r²SCAN run on BeCdGe2P4 (I-4) finished: largest eigenvalue of κ_lat (r2SCAN, phonon BTE, T = 300 K) = 21.34 W m-1 K-1
r2SCAN+rVV10 run on In2Sb4S9 (P-3c1), (0001) surface finished: surface energy per unit area = 0.22 J m-2
r2SCAN+rVV10 run on MgBeTe2 (I-42d) finished: largest eigenvalue of κ_lat (r2SCAN, phonon BTE, T = 300 K) = 15.97 W m-1 K-1, κL enhancement of the isotopically pure crystal over natural abundance at 300 K in r2SCAN with van der Waals interactions = 13.5 %
r2SCAN+U run on BaCo2(AsO4)2 (R-3) finished: V/N = 13.1 A^3/atom [experiment: volume = 13.08 Å³/atom (293 K, diffraction)]
an optimally tuned hybrid (PBE-based) run on BaCuScSe3 (Cmcm) finished: tuned short-range exact-exchange admixture = 33.9 %, spread of the Wannier function used for tuning = 2.69 Å²
HSE06 run on Zr3GeO8 (I-42m) finished: calculated min. direct gap = 5.97 eV, calculated band-gap energy (incl. SOC) = 5.77 eV, volumetric mass density = 6.03 g/cc, E_compound − E_competing phases = 6 meV atom⁻¹
derived from AMSET without the carriers' screening of phonons (r2SCAN's bands fitted to HSE06's, with spin-orbit coupling), and from the phonons' Boltzmann equation (r2SCAN+rVV10) run on Mg3In2Se6 (R3) finished: ZT_max (n-type, T = 900 K, κph scaled from 300 K) = 0.262
TASK run on RbMgPO4 (Pna21) finished: calculated difference between the minimum direct gap and the fundamental gap with the TASK functional = 0.00 eV
r2SCAN, with independent particles run on Fe2Pd5 (C2/c) finished: optical constant k of the film at 193 nm = 1.72, real part of the film's complex refractive index at 193 nm = 0.97, thickness giving an optical density (OD) of 3 at a wavelength of 193 nm = 66 nm
r2SCAN+rVV10 run on MgZn3Te4 (I-42m) finished: lattice thermal conductivity κa at 300 K from r2SCAN BTE calculations = 13.15 W m-1 K-1, lattice contribution to the thermal conductivity along b at 300 K (Boltzmann transport, r2SCAN meta-GGA) = 13.15 W m-1 K-1, phonon thermal conductivity along the c axis at 300 K from r2SCAN Boltzmann transport calculations = 12.75 W m-1 K-1, Λ50 at 300 K (phonon BTE, r2SCAN) = 403.4 nm, r2SCAN-BTE orientationally averaged lattice thermal conductivity at 300 K in the isotopically pure limit = 13.41 W m-1 K-1, four-phonon contribution to the total scattering rate of heat-carrying phonons at 300 K (dispersion-corrected r2SCAN) = 20.8 %
PBEsol+U+V run on V3MoO6 (R3), element: Mo finished: mean linear-response U = 4.59 eV, metal–ligand Hubbard ⟨V⟩ (LR) = 0.99 eV, d-state share of the valence band edge calculated with PBEsol+U+V = 61 %
r2SCAN with the gap of HSE06, with independent particles run on KNa2BN2 (I4/mmm) finished: optical constant k of the film at 532 nm = 0.00, real part of the film's complex refractive index at 532 nm = 1.80
r2SCAN+D4 run on Ge2Po (Cmcm) finished: enthalpy of formation = 0.08 eV per atom
HSE06 run on YInTe2 (R-3m) finished: calculated min. direct gap = 1.44 eV, volumetric mass density = 5.57 g/cc, E_compound − E_competing phases = 16 meV atom⁻¹
r²SCAN run on LaIrCu (Pnma) finished: volumetric mass density = 11.05 g/cc, E_compound − E_competing phases = 106 meV atom⁻¹, atomisation energy per atom = 5.43 eV per atom, density of states at the Fermi energy = 0.35 per eV per atom
r²SCAN run on HoMgSn (I4/mmm) finished: red-green coordinate a* minus yellow-blue coordinate b* = -5.7
Boltzmann equation in r2SCAN+rVV10 run on CdMnGa4Se8 (P-4) (remark: without scattering by spins) finished: highest-to-lowest directional ratio of lattice thermal conductivity κl at 300 K obtained by solving the BTE with r2SCAN force constants = 1.25, smallest eigenvalue of the κL tensor at 300 K (r2SCAN-BTE) = 4.42 W m-1 K-1, average lattice thermal conductivity at 300 K (r2SCAN+rVV10) = 4.79 W m-1 K-1
HSE06 with independent particles, at long wavelengths run on rhombohedral BiFeO3 (R3c) finished: static-limit birefringence Δn(0) at the HSE06 independent-particle level = 0.084, static refractive index (HSE06, independent-particle approximation) = 2.39 [experiment: size of the birefringence = 0.34 (at 550 nm, optically negative, 297 K, retardation measured on an oblique cut); BiFeO3 (R3c): refractive index = 3.22 (at 600 nm, 298 K, polycrystalline film, graded-index model, spectroscopic ellipsometry)]
r²SCAN run on Ti4CN (Imma) (remark: the magnetic order is undecided) finished: net magnetic moment μ = 0.08 Bohr magnetons per atom
r²SCAN run on Ag5Au4Zn2 (P-1), (021) slab finished: WF = 4.70 eV
r2SCAN+D4 run on SiSe (Cmc21), (010) slab finished: VBM depth below vacuum = 4.91 eV
r2SCAN+rVV10 run on La4HgTe3 (Cmmm) finished: volumetric mass density = 7.01 g/cc, E_compound − E_competing phases = 5 meV atom⁻¹, atomisation energy per atom = 4.65 eV per atom, density of states at the Fermi energy = 0.48 per eV per atom
r²SCAN run on Al2SiTe (Pna21), (110) slab (remark: may be polar) finished: surface energy per unit area = 0.68 J m-2
r2SCAN+rVV10 run on ZnIn2Te4 (I-4) finished: energy separation to the next conduction band at the CBM = 0.40 eV, smallest separation ΔE_min to the next band for near-edge hole states = 0.00 eV, effective hole mass mh* along the direction of smallest mass = 0.48 m₀, effective hole mass mh* along the direction of largest mass = 0.57 m₀, magnitude of the exchange splitting of the valence band edge = 0.00 eV, energy separation to the next band at the valence band maximum = 0.00 eV